| Compound | Symmetry | System | Functional | Remark | Highest Γ-point phonon frequency [cm-1] | measured |
|---|---|---|---|---|---|---|
| rock-salt CaSe | Fm-3m | at 2 GPa | DFT-PBEsol | without LO-TO splitting | 196 | CaSe (Fm-3m) at ambient pressure: highest zone-centre phonon = 168 cm⁻¹ (single crystal, infrared reflection) |
| AlAgRuNb | I-4m2 | - | PET-OMat-S (machine-learned potential) | without LO-TO splitting | 278 | - |
| ferroelectric NbLiO3 | - | under 4 GPa pressure | PET-OMAD-S (machine-learned potential) | without LO-TO splitting | 878 | NbLiO3 (R-3) at ambient pressure: highest zone-centre phonon = 738 cm⁻¹ (powder, Raman scattering) |
| ordered Ge0.5Si0.5C | P-4m2 | - | DFT-PBEsol | without LO-TO splitting | 778 | - |
| Ta2Ag | P-3m1 | - | DFT-PBEsol | without LO-TO splitting | 150 | - |
| GaBP2 | P3m1 | +3.6% biaxial strain in the (0001) plane | DFT-PBEsol | without LO-TO splitting | 697 | - |
| MgZnO2 | P4/mmm | +1.6% biaxial strain in the (110) plane | DFT-PBEsol | without LO-TO splitting | 470 | - |
| löllingite-type RuAs2 | - | biaxially strained by -0.75% in the (100) plane | DFT-PBEsol | without LO-TO splitting | 310 | - |
| PtK2Br4 | P4/mmm | - | PET-OMAD-S (machine-learned potential) | without LO-TO splitting | 234 | highest zone-centre phonon = 232 cm⁻¹ (vibrational spectroscopy) |
| ε-HfH2 | I4/mmm | - | DFT-PBEsol | without LO-TO splitting | 1388 | - |
| ordered Ga0.5Al0.5P | P-4m2 | - | DFT-PBEsol | without LO-TO splitting | 434 | - |
| O3-NaCoO2 | R-3m | - | PET-OMAD-S (machine-learned potential) | without LO-TO splitting | 579 | highest zone-centre phonon = 586 cm⁻¹ (powder, Raman scattering) |
| SrCd2Ga2 | I4/mmm | - | DFT-PBEsol | without LO-TO splitting | 215 | - |
| hcp Sc | P63/mmc | at 6 GPa | DFT-PBEsol | without LO-TO splitting | 269 | Sc (P63/mmc) at ambient pressure: highest zone-centre phonon = 230.5 cm⁻¹ (inelastic neutron scattering) |
| BiLiMg | F-43m | - | PET-OMAD-S (machine-learned potential) | without LO-TO splitting | 365 | - |
| Al2ScInN4 | R-3m | - | PET-MAD-S 1.6 (machine-learned potential) | without LO-TO splitting | 750 | - |
| hcp Mg | P63/mmc | - | EAM (force field) | without LO-TO splitting | 239 | highest zone-centre phonon = 7.23 THz (hcp, 290 K, Γ3+ mode, from force-constant fit to measured phonon data) |
| Ga2Hg | Fm-3m | - | DFT-PBEsol | without LO-TO splitting | 127 | - |
| AlB2-type MoB2 | - | - | DFT-PBEsol | without LO-TO splitting | 847 | - |
| W2TaMo | P4/mmm | - | DFT-r2SCAN | without LO-TO splitting | 234 | - |
| Si | - | under 2 GPa pressure | DFT-PBE | without LO-TO splitting | 513 | Si (Fd-3m) at ambient pressure: highest zone-centre phonon = 520.9 cm⁻¹ (Raman) |
| Bi2YO4F | P4/mmm | - | DFT-PBEsol | without LO-TO splitting | 548 | - |
| Al5Ta3 | P4/mmm | - | DFT-PBEsol | without LO-TO splitting | 325 | - |
| half-Heusler SnNiHf | F-43m | - | PET-MAD-S 1.6 (machine-learned potential) | without LO-TO splitting | 229 | - |